| Compound | Space group | System | Theory | Remark | Result | measured |
|---|---|---|---|---|---|---|
| Mo4Ag | P-1 | - | GGA-PBEsol | - | mean density of states in a window of roughly ±0.4 eV centred on E<sub>F</sub> 0.905 states/eV per atom | - |
| orthorhombic PdNO<sub>2</sub>Br<sub>6</sub> | No. 65 | at 1.5 GPa | rVV10 | - | min. optical phonon freq. at Γ (imag. as negative) -367.3 cm⁻¹ | - |
| orthorhombic La<sub>2</sub>Co<sub>5</sub>NiCu<sub>4</sub> | No. 65 | - | r²SCAN | - | density 8.206 g/cm^3; ⟨d<sub>NN</sub>⟩ 2.559 Å; unit cell dimension a 5.018 Å; b-axis lattice constant 8.611 Å; c-axis length 8.292 Å; mean interatomic distance between nickel and its 8 nearest neighbouring atoms 2.496 Å | - |
| monoclinic In<sub>3</sub>Ga<sub>2</sub>As<sub>4</sub>P | No. 8 | - | r²SCAN | - | theoretical bandgap energy 0.40 eV | - |
| monoclinic Y<sub>2</sub>Tl<sub>2</sub>TeS<sub>3</sub> | No. 8 | - | GGA-PBEsol | - | compression modulus 44 GPa | - |
| monoclinic Ga<sub>2</sub>Te<sub>2</sub>S<sub>3</sub> | No. 12 | - | DFT-LDA | - | electron effective mass m* 0.26 m_e | - |
| rhombohedral Cd<sub>2</sub>Mg<sub>3</sub>S<sub>2</sub>Te<sub>3</sub> | No. 160 | - | r²SCAN | - | min. optical phonon freq. at Γ (imag. as negative) 24.12 cm⁻¹ | - |
| ZrTiHfN3 | Imm2 | - | HSE | - | formation energy from the elements -1.78 eV atom⁻¹ | - |
| Mn2GaC | P63/mmc | on the lattice of Mo2GaC | DFT-LDA | - | mean density of states in a window of roughly ±0.2 eV centred on E<sub>F</sub> 0.814 states/eV per atom; spin polarisation near the Fermi level -18.12 %; largest atomic spin magnetic moment 2.054 μ_B | Mn2GaC (P63/mmc): ordered moment 1.51 μB (film, 150 nm, for Mn, 300 K, neutron diffraction) |
| hexagonal BaNiGa | No. 187 | - | r²SCAN+rVV10 | - | mean atomic volume 24.8 Å³ per atom | - |
| K2Cd2OSe2 | C2/m | - | HSE | - | mean atomic volume 25.9 Å³ per atom | - |
| orthorhombic Ga<sub>3</sub>AlN<sub>2</sub>As<sub>2</sub> | No. 35 | - | GGA-PBEsol | - | mean atomic volume 16.2 Å³ per atom | - |
| trigonal Bi<sub>2</sub>STeCl<sub>2</sub> | No. 156 | -1% uniaxial strain along [0001] | rVV10 | - | min. optical phonon freq. at Γ (imag. as negative) 23.29 cm⁻¹ | - |
| triclinic AgTlSnCl<sub>3</sub>F<sub>3</sub> | No. 1 | - | SevenNet-l3i5 (machine-learned potential) | - | transverse elastic wave velocity in the polycrystal 0.908 km s⁻¹; θ<sub>D</sub> from the mean sound velocity 102.4 K | - |
| cubic gallium antimonate | No. 216 | - | MS-B86bl | - | formation energy from the elements -1.21 eV atom⁻¹ | - |
| NbVO5 | P4/nmm | at 9 GPa | HSE | - | theoretical bandgap energy 3.18 eV | - |
| monoclinic Au<sub>2</sub>Br<sub>3</sub>Cl | No. 6 | at 4 GPa | BEEF-vdW | doubtful | mean density of states in a window of roughly ±0.2 eV centred on E<sub>F</sub> 0.620 states/eV per atom | - |
| chalcopyrite zinc silicon phosphide | - | -2% uniaxial strain along [110] | r²SCAN | - | static dielectric constant 11.2 | unstrained ZnSiP2 (I-42d): static permittivity 11.52 (average over crystal directions) |
| rubidium lithium bismuth bromide (RbLi₂BiBr₆) | R3̄ | - | PET-OMat-S (machine-learned potential) | - | compression modulus 11 GPa | - |
| trigonal magnesium metaphosphate | No. 162 | - | SevenNet-0 (machine-learned potential) | without LO-TO splitting | ω<sub>max</sub>(Γ) 891 cm⁻¹ | - |
| orthorhombic Rb<sub>4</sub>HCl<sub>3</sub> | No. 65 | - | PET-MAD-S 1.6+D3(BJ) (machine-learned potential) | - | min. optical phonon freq. at Γ (imag. as negative) 41.89 cm⁻¹ | - |
| orthorhombic GaAuO<sub>3</sub> | No. 65 | - | DFT-LDA | doubtful: it includes the strain energy of another functional's geometry | formation energy from the elements -1.25 eV atom⁻¹ | - |
| monoclinic In<sub>3</sub>AlPAs<sub>3</sub> | No. 8 | - | r²SCAN+D3(BJ)-ATM | - | mean atomic volume 26.0 Å³ per atom | - |
| Mg5ZnO6 | R32 | -0.5% biaxial strain in the (0001) plane | r²SCAN | - | theoretical bandgap energy 3.45 eV | - |